compound	space group	case	method	remark	result	measured
B5P2AsBi2	C2	-	DFT-PBEsol	-	static dielectric constant 13.4	-
RuNb2Ta2	I4/mmm	-	PBEsol+DMFT	-	largest paramagnetic-state d-shell local moment at long times 0.076 μ_B; instantaneous d-shell moment (maximum over sites) 1.718 μ_B; quasiparticle mass renormalisation 1.069	-
4Hb-tantalum disulfide	P63/mmc	-0.5% biaxial strain in the (0001) plane	MVS	-	density of states within about 0.4 eV of the Fermi energy 0.494 states/eV per atom	-
GaTi2Hf	Pmmm	-	DFT-HSE06	-	ΔH_f -0.19 eV/atom	-
SiC	P42/mnm	-0.8% biaxial strain in the (001) plane	SCAN	-	energy difference ΔE with respect to the unstrained lattice 2.295 meV atom⁻¹; average in-plane stress (σ_xx + σ_yy)/2 (tensile > 0) -4.035 GPa	-
Li2O (lithium oxide)	Fm-3m	-	PBEsol+D3(BJ)	without LO-TO splitting	top zone-centre optical mode 579 cm⁻¹	highest zone-centre phonon = 520 cm⁻¹ (antifluorite, powder, Raman spectroscopy)
Ba4Zn2As3P	Cm	-	DFT-PBEsol	-	bulk modulus B_0 43 GPa	-
SnTe (tin(II) telluride)	P42/mmc	-	DFT (LDA)	-	density of states within about 0.2 eV of the Fermi energy 0.631 states/eV per atom	-
CuLaTe	P4/nmm	on the lattice of LaAuTe	DFT-r2SCAN	-	density of states within about 0.2 eV of the Fermi energy 0.138 states/eV per atom	-
CrPdNi4	F-43m	-	DFT-HSE06	not the ground state	density of states within about 0.2 eV of the Fermi energy 0.425 states/eV per atom; spin polarization near the Fermi level -38.49 %; largest on-site spin moment 3.868 μ_B	-
ZrHfY	P3m1	-	DFT-r2SCAN	-	basal-plane ρλ 10.65 10⁻¹⁶ Ω m²; ρ_0λ along c 11.11 10⁻¹⁶ Ω m²	-
LaPtAsO6	P312	-	HISS	-	cell volume per atom 12.7 Å3/atom	-
ZnMgTe2	P-4m2	-0.75% biaxial strain in the (001) plane	DFT-r2SCAN	-	lowest zone-centre optic mode frequency (negative when imaginary) 44.14 cm⁻¹; one-third of the trace of the high-frequency dielectric tensor 6.236; static refractive index n(0) averaged over directions 2.497; optical anisotropy Δn (n_e − n_o) -0.037	-
NbInNa2O4	I-42m	-	DD-RSH-CAM	-	theoretical energy gap 4.54 eV	-
Al2Se3 (aluminum selenide)	R-3c	-	DFT-HSE06	-	ΔH_f -0.92 eV/atom	Al2Se3 (phase not stated): formation enthalpy = -135 kcal/mol (298 K)
BaO (barium oxide)	P63/mmc	-	DFT-r2SCAN	without LO-TO splitting	top zone-centre optical mode 252 cm⁻¹	BaO (Fm-3m): highest zone-centre phonon = 146 cm⁻¹ (infrared TO mode)
La5Ag	P4/mmm	-	optB88-vdW	-	ΔH_f -0.09 eV/atom	-
Ca4N4SeS	C2	-	DFT-HSE06	-	cell volume per atom 18.8 Å3/atom	-
Ba2IrAgC	P4/mmm	-	DFT (LDA)	-	ΔH_f -0.13 eV/atom	-
GaIr2Sc	Fm-3m	+2% biaxial strain in the (110) plane, other dimensions held	SevenNet-l3i5 (machine-learned potential)	-	energy difference ΔE with respect to the unstrained lattice 15.40 meV atom⁻¹; average in-plane stress (σ_xx + σ_yy)/2 (tensile > 0) 7.594 GPa	-
Mo	P6/mmm	-	SevenNet-0 (machine-learned potential)	-	cell volume per atom 16.1 Å3/atom	Mo (Im-3m): volume = 15.59 Å³/atom (diffraction)
SnPbNa2Cl6	R3	-3% uniaxial strain along [0001]	DFT-r2SCAN	-	cell volume per atom 28.3 Å3/atom	-
RbCs3As4H4	P1	at 2 GPa	DFT-r2SCAN	-	theoretical energy gap 0.78 eV	-
PbNi5	R32	-	AM05	-	ΔH_f 0.14 eV/atom	-
Sn2Ge3S2Se3	R3m	at 2 GPa	B1WC	doubtful	theoretical E_g^dir 0.564 eV	-
YTiO	P4/nmm	-	DFT-r2SCAN	-	theoretical energy gap 0.00 eV	-
B2 MnNi	Pm-3m	+0.8% uniaxial strain along [110]	HSEsol	-	net magnetization 2.50 μB/atom	-
CuAu-ordered GaAlN2	P-4m2	+1.12% shear strain between [100] and [001]	DFT-r2SCAN	-	nearest-neighbor distance averaged over all atoms 1.903 Å; shortest bond length from Ga to its first coordination sphere 1.947 Å; d_max from Ga to its first coordination shell 1.956 Å	-
Bi2Sb4O8S	P-1	-	optPBE-vdW	-	ΔH_f -1.31 eV/atom	-
SnPb4S3Se2	Imm2	-2% biaxial strain in the (100) plane	SevenNet-l3i5 (machine-learned potential)	without LO-TO splitting	top zone-centre optical mode 206 cm⁻¹	-
2H-MoTe2	P63/mmc	-1% uniaxial strain along [0001]	DD-r2SCANH	-	theoretical energy gap 1.07 eV	unstrained MoTe2 (P63/mmc): band gap = 0.94 eV (room-temperature photoluminescence)
PdSrO3	Cmcm	-	TASK	doubtful	effective mass of electrons 1.50 m_e	-